Benchmark for C20H13Br2P (P-1)

Volume
- calculated, r²SCAN+rVV10: 11.42 Å³/atom
- calculated, HSE06+D3: 11.9 Å³/atom
- calculated, rVV10: 11.43 Å³/atom
- calculated, PET-OMat-S+D3(BJ) (machine-learned potential): 11.5 Å³/atom
- expt.: 11.92 Å³/atom (170 K, diffraction)